At the GGA-PBEsol level, a tetragonal AgCuIn2S4(100) slab (I-4) (5.6 Å film) shows an EA of 4.22 eV.
According to PBE+D3(BJ), tetragonal CsRbCl2 (P4/mmm) has a mean electronic dielectric constant ε_∞ of 2.419, a long-wavelength index of refraction (isotropic average) of 1.555 and an optical anisotropy Δn (n_e − n_o) of -0.001.
According to GGA-PBEsol, a trigonal GeSiCSn(11-20) slab (P3m1) (7.5 Å film) has a valence band maximum below the vacuum level of 4.59 eV.
At the r²SCAN level, a nanosheet of trigonal ScGaS3 (P3m1) (1 layer) (remark: doubtful: it includes the strain energy of another functional's geometry) shows a formation energy of -1.49 eV/atom.
According to GGA-PBE, a tetragonal In3P2As(100) slab (I-4m2) (8.5 Å film) has a valence band maximum below the vacuum level of 5.08 eV.
At the HSE06@PBE level, a sheet of In2GaSe2S (Cm) (1 layer) shows a calculated smallest valence-to-conduction band gap at the same k-point of 2.378 eV.
Measurements on bulk SnSe2 (P-3m1) find a band gap of 1.02 eV. According to PBE+D3(BJ), a nanosheet of 4H-tin diselenide (P63mc) (1 layer) has a calculated energy band gap of 0.78 eV.
According to r²SCAN, a neutral Cu-on-Ag antisite in L12 Cu3Ag (Pm-3m) (32-atom cell) has a density of states within about 0.4 eV of the Fermi energy of 0.296 states/eV per atom.
According to GGA-PBEsol, Li substituting for Cd (Li(Cd)) (site 4 of 6) in trigonal Cd6S5Te (P3m1) (4.17% Li) has an a-axis lattice constant of 4.162 Å, a length of lattice vector c of 20.60 Å, a ⟨d_NN⟩ (dopant site, 4-fold coordination) of 2.451 Å and an atomic volume change ΔΩ/Ω_0 of -1.004 %.
According to GGA-PBE, monoclinic InGaO3 has a Voigt–Reuss–Hill shear modulus of 55.02 GPa, a Hill-averaged Young's modulus of 144.8 GPa, a Poisson's ratio from the Hill-averaged bulk and shear moduli of 0.316, an aggregate compressional wave velocity V_P of 5.834 km s⁻¹, a v_t (polycrystal) of 3.025 km s⁻¹ and a Θ_D (elastic) of 430.4 K.
According to RPBE, trigonal HfTi2N3 (P-3m1) has a density of states within about 0.4 eV of the Fermi energy of 0.398 states/eV per atom.
At the GGA-PBE level, Ta substituting for vanadium (Ta(V)) in Heusler VCo2Sn (1 in 8) (remark: doubtful) shows a density of states within about 0.4 eV of the Fermi energy of 0.877 states/eV per atom and a degree of spin polarisation around E_F of 43.65 %.
Experiment gives Ti (P63/mmc) a mean surface energy of 1.7 J/m². According to PET-OMAD-S (machine-learned potential), an alpha-titanium(0001) slab (P63/mmc) (6.9 Å film) has a surface energy γ of 1.97 J/m^2.
In the lab, WO2 (P21/c) shows a work function of 4.95 eV. According to GGA-PBE, a rutile tungsten dioxide(001) slab (P42/mnm) (5.4 Å film) has a WF of 3.85 eV.
At the r2SCAN+SOC level, monoclinic InAlGa2As3Sb (Cm) (remark: doubtful: it includes the strain energy of another functional's geometry) shows a formation energy of -0.37 eV/atom.
According to PET-MAD-S 1.6 (machine-learned potential), RbReN2F2 (C2/c) has a K_0 of 37 GPa.
According to r2SCAN+D3(BJ), a nanosheet of triclinic In2GaSe3 (P1) (1 layer) has a cleavage energy of 0.26 J/m^2.
According to PBE+D3(BJ), the neutral S vacancy (V(S)) (site 3 of 5) in trigonal W3MoS5Se3 (P3m1) (36-atom cell, from the pure elements) (remark: doubtful) has a formation energy E_f of 3.41 eV.
According to r²SCAN, Al4As3P (P-43m) has a calculated energy band gap of 1.71 eV.
As measured, SiO2 (P3221) has a volume of 12.54 Å³/atom (diffraction). According to PET-OMat-S (machine-learned potential), beta-cristobalite silica (I-42d) has a volume per atom of 15.6 Å^3/atom.
Experimentally, TiO2 (rutile, P42/mnm) has an electron affinity of 3.9 eV (approximate). At the GGA-PBEsol level, the (001) surface of TiO2 (Pnma) (9.0 Å film) shows an EA of 4.05 eV.
According to HSE06@PBE, CdZnIn4O8 (F-43m) has a calculated widest gap in the density of states around E_F of 2.626 eV and a calculated HOMO-LUMO energy gap ΔE_HL of 2.626 eV.
At the PET-OMAD-S (machine-learned potential) level, a trigonal CdHgTe2(11-20) slab (P3m1) (6.8 Å film) shows a surface energy γ of 0.19 J/m^2.
According to GGA-PBE, the (100) surface of Ni2Si (Pnma) (4.9 Å film) (remark: doubtful: it includes the strain energy of another functional's geometry) has a surface energy γ of 1.80 J/m^2.
According to GGA-PBE, orthorhombic Sn2GeSiO8 (Cmmm) has an a-axis lattice constant of 6.427 Å, a unit-cell parameter b of 6.566 Å and a length of lattice vector c of 6.071 Å.
At the GGA-PBE level, a clinopyroxene magnesium metagermanate(001) slab (C2/c) (5.1 Å film) shows a valence band maximum below the vacuum level of 6.33 eV.
According to GGA-PBE, I substituting for Se (I(Se)) in pyrite-type palladium diselenide (1 in 16) has an a-axis lattice constant of 6.303 Å, a ⟨d_NN⟩ (dopant site, 4-fold coordination) of 2.837 Å and an atomic volume change ΔΩ/Ω_0 of 1.669 %.
According to GGA-PBE, monoclinic Na3BP2 (P21/c) has a calculated widest gap in the density of states around E_F of 1.840 eV and a calculated HOMO-LUMO energy gap ΔE_HL of 1.840 eV.
Experiment gives bulk CuGaS2 (I-42d) a band gap of 2.4 eV. According to GLLB-SC, the (110) surface of chalcopyrite CuGaS2 (I-42d) (9.4 Å film) has a calculated smallest valence-to-conduction band gap at the same k-point of 2.974 eV.
At the r²SCAN level, the (111) surface of Zr3Al (Pm-3m) (10.1 Å film) (remark: doubtful: it includes the strain energy of another functional's geometry) shows a surface energy γ of 1.81 J/m^2.
At the rev-vdW-DF2 level, Si2CGe (P1) shows a density of states within about 0.4 eV of the Fermi energy of 0.172 states/eV per atom.
At the rev-vdW-DF2 level, a nanosheet of trigonal ZrSeTe (P3m1) (1 layer) shows a calculated energy band gap of 0.00 eV.